formula & symmetry & system & functional & remark & result & measured \\
\hline
hexagonal molybdenum tungsten nitride (MoWN$_{2}$) & P-6m2 & +2.4% biaxial strain in (10-10), no Poisson relaxation & PET-MAD-S 1.6 (machine-learned potential) & - & elastic strain energy 25.11 meV per atom; average in-plane stress (tensile positive) 15.86 GPa & - \\
tetragonal SnGeO$_{2}$ & P4mm & - & PBE0@PBE & - & theoretical direct gap E$_{g}$,dir 3.270 eV & - \\
CuPt-ordered AlGaAs$_{2}$ & - & uniaxial [0001] strain of -4.5% & GFN1-xTB (tight binding) & without LO-TO splitting & maximum zone-center phonon frequency (no LO-TO splitting) 345 cm⁻¹ & - \\
orthorhombic cobalt nickel silicide (CoNi$_{4}$Si$_{10}$) & Immm & -2.4% (001) biaxial strain & DFT-LDA & - & mean density of states in a window of roughly ±0.4 eV centred on E$_{F}$ 0.212 states/eV per atom & - \\
WPbSi2O8 & Pmmm & - & revPBE & doubtful & mean density of states in a window of roughly ±0.4 eV centred on E$_{F}$ 0.328 states/eV per atom & - \\
rhombohedral Ga₂AsBr & #160 & - & rev-vdW-DF2 & - & theoretical density 4.321 g cm⁻³; mean distance to the closest neighbouring atom 2.563 Å; unit-cell parameter a 4.045 Å; lattice parameter c 23.95 Å; average distance from the As site to its 3 nearest neighbors 2.435 Å & - \\
rhombohedral scandium gold fluoride (ScAuF$_{4}$) & R-3m & - & PET-MAD-S 1.6+D3(BJ) (machine-learned potential) & - & average volume per atom 13.2 Å³/atom & - \\
MgZnO2 & R-3m & -1% biaxial strain in the (0001) plane & rigid-ion Morse (force field) & - & elastic strain energy 2.213 meV per atom; average in-plane stress (tensile positive) -3.873 GPa & - \\
α-aluminum & - & - & revTPSS & - & average volume per atom 16.1 Å³/atom & volume = 16.41 Å³/atom (diffraction) \\
monoclinic tantalum titanium zinc silicide (TaTi$_{3}$Zn$_{2}$Si$_{2}$) & C2/m & - & PET-MAD-S 1.6 (machine-learned potential) & - & energy relative to the Fmm2 ordering -14.92 meV per atom & - \\
orthorhombic TaSbO$_{5}$ & Cmmm & - & GGA-PBEsol & - & ΔE$_{f}$ -1.87 eV atom⁻¹ & - \\
trigonal selenium & - & +1.6% (0001) biaxial strain & PBEsol+D3 & - & average volume per atom 24.1 Å³/atom & unstrained Se (P3221): volume = 27.10 Å³/atom (diffraction) \\
rhombohedral RbClF$_{2}$ & R-3m & - & PET-MAD-S 1.6 (machine-learned potential) & - & lowest optical-branch frequency at the BZ center (negative for an imaginary mode) 95.31 cm⁻¹ & - \\
tetragonal intermetallic MoRu$_{2}$Co & P4/mmm & - & GGA-PBE & - & average volume per atom 13.4 Å³/atom & - \\
PtPd2 & I4/mmm & +1% uniaxial strain along [100] & GGA-PBE & - & lattice parameter c 11.78 Å; theoretical density 14.65 g cm⁻³; mean distance to the closest neighbouring atom 2.788 Å; shortest Pt–X distance (X in the first shell) 2.788 Å; maximum distance from Pt to its first-shell neighbors 2.816 Å; strain averaged over the two transverse directions -0.374 % & - \\
SnGe4SiN8 & C2/m & -1.2% biaxial strain in the (010) plane & PET-OMAD-S (machine-learned potential) & - & average volume per atom 10.0 Å³/atom & - \\
trigonal TaCSi & P3$_{2}$12 & - & GGA-PBEsol & - & ΔE$_{f}$ 0.33 eV atom⁻¹ & - \\
HfZrGe2O8 & I-4 & +2% biaxial strain in the (001) plane & GGA-PBE & - & average in-plane stress (tensile positive) 8.353 GPa & - \\
monoclinic gallium indium nitride (GaIn$_{3}$N$_{4}$) & Cm & - & GGA-PBE & - & average distance from the In site to its 4 nearest neighbors 2.172 Å & - \\
trigonal NbSiC$_{2}$ & P3m1 & - & AM05 & doubtful: it includes the strain energy of another functional's geometry & ΔE$_{f}$ 0.04 eV atom⁻¹ & - \\
Ru2Ni2SiGe3 & Pm & - & RPBE & doubtful: it includes the strain energy of another functional's geometry & ΔE$_{f}$ -0.31 eV atom⁻¹ & - \\
rhombohedral hafnium titanium vanadium nitride (Hf$_{2}$Ti$_{2}$VN$_{5}$) & R-3m & - & PET-OMAD-S (machine-learned potential) & - & elastic modulus C$_{44}$ 190.8 GPa; VRH Poisson's ratio 0.261; polycrystalline longitudinal elastic wave velocity v$_{l}$ 6.958 km/s; shear sound speed (polycrystalline) 3.958 km/s; θ$_{D}$ from the mean sound velocity 608.9 K & - \\
Co & Fm-3m & +1.5% uniaxial strain along [111] & r²SCAN & - & mean density of states in a window of roughly ±0.2 eV centred on E$_{F}$ 0.652 states/eV per atom; avg. Fermi velocity v$_{F}$ 5.498 10⁵ m/s; spin polarisation of the electronic states near the Fermi level -61.85 %; largest single-site spin moment (m$_{max}$) 2.020 Bohr magnetons & Co (cubic close-packed (fcc), nanocrystalline, Fm-3m): ordered moment = 1.8 μB (film, 21.6 nm, for Co, 300 K, SQUID magnetometry) \\
2H-tungsten diselenide & P6$_{3}$/mmc & +0.75% (0001) biaxial strain & rev-vdW-DF2 & - & unit-cell parameter a 3.327 Å; lattice parameter c 13.05 Å; theoretical density 9.074 g cm⁻³; mean distance to the closest neighbouring atom 2.551 Å; shortest W–X distance (X in the first shell) 2.551 Å; maximum distance from W to its first-shell neighbors 2.551 Å & unstrained WSe2 (2H, P63/mmc): a = 3.282, c = 12.937 Å; unstrained WSe2 (P63/mmc): density = 9.2 g/cm³ \\
tetragonal Sn$_{2}$Cs$_{2}$Cl$_{3}$Br$_{3}$ & P-4m2 & +3.6% [100] uniaxial strain, lateral dimensions fixed & HSE06@PBE & - & theoretical direct gap E$_{g}$,dir 1.452 eV & unstrained CsSnCl1.5Br1.5 (alloy, Pm-3m): band gap = 2.26 eV (diffuse reflectance) \\
GaBAsBi & R3m & - & r²SCAN+rVV10 & doubtful & avg. Fermi velocity v$_{F}$ 9.269 10⁵ m/s & - \\
rhombohedral aluminum hafnium zirconium carbide (Al$_{4}$HfZrC$_{5}$) & R3m & +1% (0001) biaxial strain & GGA-PBEsol & - & average volume per atom 12.0 Å³/atom & - \\
Fe3AlH & Pm-3m & -0.8% uniaxial strain along [110] & MACE-MPA-0 (machine-learned potential) & - & elastic strain energy 0.489 meV per atom; tension-positive uniaxial stress -2.026 GPa & - \\
Mn$_{2}$Ta Laves phase & - & - & r²SCAN & - & mean density of states in a window of roughly ±0.4 eV centred on E$_{F}$ 1.345 states/eV per atom & - \\
rhombohedral cesium potassium fluoride (CsKF$_{2}$) & R-3m & - & mBJ & doubtful & directionally averaged hole effective mass (harmonic mean) 6.088 m₀ & - \\
hexagonal-diamond germanium & P6$_{3}$/mmc & uniaxial [11-20] strain of +2.4% & GFN1-xTB (tight binding) & - & lowest optical-branch frequency at the BZ center (negative for an imaginary mode) 49.11 cm⁻¹ & - \\
2H-zinc sulphide & - & - & DFT-LDA & - & average volume per atom 18.7 Å³/atom & volume = 19.81 Å³/atom (diffraction) \\